Simulation summary

Al1 Ga1 Mg1 O4 (space group Imma), V_O⁰ center (next to 2 Al, 1 Ga and 1 Mg), 28-site supercell, all Δμ = 0 relative to the elemental phases by PBE+D3 (remark: doubtful: it includes the strain energy of another functional's geometry) => formation enthalpy 6.06 eV
C15 CaAl2, V_Al⁰ center, 24-atom host supercell, Al-rich regime by PBEsol => formation enthalpy 1.52 eV
Al5 As6 Ga1 (space group Pmm2) by HSE06+D3(BJ)-ATM => theoretical electronic band gap 2.08 eV
Ag1 As2 Ni1 Sr1 (space group I-4m2), As_Ag⁰ center, +2% biaxial strain in the (001) plane, 25-atom supercell by PBEsol => average outward breathing displacement of the defect's nearest neighbours 0.037 Å, max. displacement of host atoms 0.479 Å
Cd1 Pb1 S1 Se1 (space group R3m), S_i⁰ center, 28-site supercell, all Δμ = 0 relative to the elemental phases by PET-MAD-S 1.6 (machine-learned potential) (remark: doubtful: it includes the strain energy of another functional's geometry) => formation enthalpy 1.24 eV
S2 Se2 Sn1 Zr1 (space group Pm) by PBE+D3(BJ) => average spacing between neighboring layers 5.937 Å
Bi1 O4 Sc3 Se2 (space group Amm2) by LDA (remark: doubtful: it includes the strain energy of another functional's geometry) => formation enthalpy -2.62 eV/atom
alpha-quartz SiO2 (space group P3221), (0001) face, 9.1 Å slab by PW91 => theoretical electronic band gap 3.74 eV; vs measured: bulk SiO2 (quartz, P3121): band gap = 9.0 eV (approximate)
RuCo3Al4 (space group P4/mmm) by SevenNet-0 (machine-learned potential) => V/N 12.2 Å³/atom
Ti8C5 (space group R-3m), O substituting for C (site 2 of 3), 1 in 10 by SevenNet-l3i5 (machine-learned potential) => ΔE_sub -2.56 eV
In2Ga2MgCdO8 (space group Cm) by PBEsol => average distance d_avg from Cd to the 4 nearest atoms 2.153 Å, average distance d_avg from Mg to the 4 nearest atoms 1.980 Å
Hf1 O8 Ti2 Zr1 (space group I-4) by PBE => highest zone-center phonon frequency of the computed cell 751.0 cm^-1
S3 Se1 Sn2 (space group C2/m), isolated sheet, 1L by r²SCAN+D3(BJ) => average nearest-neighbor distance 2.586 Å, separation of the outermost nuclei along the surface normal 3.263 Å, unit cell dimension a 3.701 Å, lattice constant b 12.79 Å
Al1 N4 Sc3 (space group R-3m) by LDA (remark: doubtful: it includes the strain energy of another functional's geometry) => formation enthalpy -2.09 eV/atom
Al3 B5 N8 (space group Cm), V_B⁰ center (site 4 of 5), 32-site supercell by r2SCAN (remark: doubtful: the moment doesn't fit the electron count, so bands are partly filled on this k-mesh) => total spin magnetic moment of the cell 2.078 Bohr magnetons, maximum atom-resolved spin moment 0.516 Bohr magnetons
Al1 Cu1 (space group P4/mmm), (110) face, 4.1 Å slab by RPBE+D3 => workfunction 4.23 eV
Au, film, in (001) orientation,, ≈10-Å-thick layer by LDA => workfunction 5.45 eV
B11 Mo18 P1 (space group Amm2) by r2SCAN => average DOS within approximately ±0.4 eV of the Fermi level 0.524 states/eV per atom
MoFeP (space group Pnma), (001) surface, 13.3 Å film by PBE (remark: doubtful) => average DOS within approximately ±0.2 eV of the Fermi level 1.006 states/eV per atom
Mo2 S1 Se2 Te5 W2 (space group Cm), As_Te center (site 4 of 5), 1/10 substitution by SevenNet-l3i5 (machine-learned potential) (remark: doubtful: it includes the strain energy of another functional's geometry) => ΔE_sub 0.06 eV
In1 Sb1 Se3 (space group R3m) by r²SCAN+D4 => theoretical electronic band gap 0.68 eV; vs measured: In1 Sb1 Se3 (Pnma): band gap = 0.92 eV (optical measurement)
Fe2 Ge2 La1 (space group I4/mmm), (100) face, 10.2 Å slab by PBEsol (remark: doubtful) => average nearest-neighbor distance 2.442 Å, extent of the slab's atomic coordinates along the surface normal 8.515 Å, minimum atomic pair distance r_min 2.245 Å
S4 Sc1 Si4 V2 Y1 (space group I4mm) by SevenNet-0 (machine-learned potential) => formation enthalpy -0.80 eV/atom
MoSeS (space group C2/m), sheet, 1 layer by PBE+D3(BJ) => cleaving energy 0.53 J/m2